Calculated properties

formula; symmetry; functional; remark; result; measured
BaAl2Sb2O7; R32; r²SCAN+rVV10; -; calculated direct band gap 3.95 eV; -
Sn20Te9S30Cl20; P1, no. 1; HSE06; -; calculated direct band gap 0.43 eV; -
MgGe3Se4; R3m, no. 160; HSE06; -; calculated direct band gap 0.52 eV; -
Si3C2N6; R-3c, no. 167; HSE06; -; "calculated direct band gap 3.24 eV; mass per unit volume 3.29 g/cc; signed distance to the hull of all other phases (positive above) 505 meV/atom"; -
GeSiS4; I-4; HSE06; -; "calculated direct band gap 3.82 eV; mass per unit volume 2.69 g/cc; signed distance to the hull of all other phases (positive above) 38 meV/atom"; -
LaSi3O2; P-3m1, no. 164; HSE06; -; calculated direct band gap 1.56 eV; -
CdSbP; P4_1, no. 76; HSE06; -; calculated direct band gap 1.20 eV; -
AlF3; Cmcm, no. 63; HSE06; -; calculated direct band gap 10.26 eV; AlF3 (R-3c): band gap 11.0 eV (approximate value)
TeO2; P3_221, no. 154; HSE06; -; calculated direct band gap 2.39 eV; TeO2 (alpha-TeO2 (paratellurite), P41212): smallest direct gap 3.79 eV (powder, diffuse reflectance spectroscopy)
SiO2; P2_1, no. 4; HSE06; -; calculated direct band gap 1.65 eV; SiO2 (P42/mnm): optical gap 8.75 eV (single crystal, 290 K, optical absorption threshold)
Au2SiO3; Cmcm, no. 63; HSE06; -; "calculated direct band gap 2.39 eV; mass per unit volume 6.58 g/cc; signed distance to the hull of all other phases (positive above) 189 meV/atom"; -
rhombohedral BS; -; HSE06; -; calculated direct band gap 4.28 eV; -
InSiPS; Cmc2_1, no. 36; r²SCAN+rVV10; -; calculated direct band gap 0.29 eV; -
Si2C3H6; Fd-3m, no. 227; HSE06; -; "calculated direct band gap 3.70 eV; mass per unit volume 0.89 g/cc; signed distance to the hull of all other phases (positive above) 74 meV/atom"; -
TlHoTe2; R-3m; HSE06; 4f levels left out; "calculated direct band gap 1.99 eV; calculated Eg^SOC 0.86 eV"; -
ReCsO4; P2_1/c, no. 14; PBE0; -; "calculated direct band gap 7.11 eV; mass per unit volume 4.46 g/cc; signed distance to the hull of all other phases (positive above) 5 meV/atom"; ReCsO4 (orthorhombic H0_4, Pnma): density 4.99 g/cm³
mullite-type Mn2GdO5; -; HSE06; -; "calculated direct band gap 3.09 eV; calculated Eg^SOC 3.04 eV"; -
Ag2BeGeTe4; I-4; HSE06; -; calculated direct band gap 1.16 eV; -
MgHBr; R-3m, no. 166; HSE06; -; calculated direct band gap 5.10 eV; -
In2SeS; R3m, no. 160; r²SCAN+rVV10; -; calculated direct band gap 0.97 eV; -
HoNaF4; P-1, no. 2; r²SCAN0; 4f levels left out; calculated direct band gap 10.49 eV; -
Mg3YN3; P6_3/mmc, no. 194; r2SCAN; -; calculated direct band gap 2.69 eV; -
BeZn2S3; P-4m2, no. 115; HSE06; -; "calculated direct band gap 3.78 eV; mass per unit volume 3.63 g/cc; signed distance to the hull of all other phases (positive above) 38 meV/atom"; -
LiZnTaO4; Imma; r²SCANh; -; "calculated direct band gap 3.77 eV; calculated Eg^SOC 3.57 eV; mass per unit volume 6.90 g/cc; signed distance to the hull of all other phases (positive above) 89 meV/atom"; -
B5As4P; I-4, no. 82; r2SCAN; -; calculated direct band gap 2.41 eV; -
GaMnBiO5; Pbam, no. 55; r²SCAN+U; -; calculated direct band gap 0.97 eV; -
BiK3Te3; P2_13, no. 198; HSE06; -; "calculated direct band gap 2.20 eV; calculated Eg^SOC 1.72 eV"; -
SnZnSbP; Cc, no. 9; HSE06; -; calculated direct band gap 0.93 eV; -
Al2MgS4; Fd-3m, no. 227; HSE06; -; calculated direct band gap 3.54 eV; Al2MgS4 (Pnma): band gap 4.33 eV (single crystal, 13 K, optical absorption)
BeHgTe2; Pna2_1, no. 33; HSE06; -; "calculated direct band gap 1.89 eV; calculated Eg^SOC 1.56 eV"; -
Ga3AgAs2S2; Pmc2_1, no. 26; HSE06; -; "calculated direct band gap 1.32 eV; calculated Eg^SOC 1.29 eV; mass per unit volume 4.91 g/cc; signed distance to the hull of all other phases (positive above) 19 meV/atom"; -
WAl2SiON4; P3m1, no. 156; r2SCAN; -; calculated direct band gap 1.00 eV; -